We ran PBEsol on Cd3Hg2S4Te (Imm2) and found that its heat of formation is -0.41 eV atom⁻¹.
When YPdIn (P6̄2m) is calculated with HSE06, the cell volume per atom is 21.8 A^3/atom.
We ran PBEsol on Rb3ClBr2 (P-3m1) and found that its lowest optical phonon frequency at Γ (imaginary shown as negative) is 47.19 cm-1, its ⟨ε∞⟩ is 2.529, its long-wavelength index of refraction (isotropic average) is 1.590 and its Δn (ne − no) is -0.001.
We ran r²SCAN on BaLaZn₂Sn₂ (P3̄m1) and found that its average DOS within approximately ±0.2 eV of the Fermi level is 0.425 states/eV per atom, its orientationally averaged unscreened plasma frequency is 2.213 eV, its in-plane Drude plasma frequency is 2.698 eV, its ⟨ρλ⟩ (orientational average) is 34.58 10⁻¹⁶ Ω m² and its ρλ figure of merit for basal-plane transport is 23.30 10⁻¹⁶ Ω m².
We ran PBEsol on Ag₂ScPd₂ (C2/m) and found that its B0 is 138 GPa.
We ran MS2 on K₂CsI₂Br (Immm) (remark: doubtful: it includes the strain energy of another functional's geometry) and found that its heat of formation is -1.76 eV atom⁻¹.
When ordered Sn₀.₁₂₅Si₀.₃₇₅Ge₀.₅ (P3m1) (at 0.5 GPa) is calculated with HSE06, the cell volume per atom is 23.0 A^3/atom.
We ran HSE06 on L1₂-ordered Pt₃Ag (+2.4% biaxial strain in the (001) plane, other dimensions held) and found that its lowest optical phonon frequency at Γ (imaginary shown as negative) is 106.4 cm-1.
When CsRbH₂Cl₄ (I422) is calculated with PBEsol+D3(BJ), the B0 is 21 GPa.
We ran r²SCAN on Nb₃MoRu₂ (Cmmm) and found that its average DOS within approximately ±0.2 eV of the Fermi level is 0.680 states/eV per atom.
When SiC (R3m) at ambient pressure is measured, the volume is 10.36 Å³/atom (diffraction). When 4H-SiC (at 5 GPa) is calculated with GFN1-xTB (tight binding), the cell volume per atom is 11.0 A^3/atom.
When CaCu₄P₂ (R3̄m) is calculated with optB88-vdW (remark: doubtful: it includes the strain energy of another functional's geometry), the heat of formation is -0.42 eV atom⁻¹.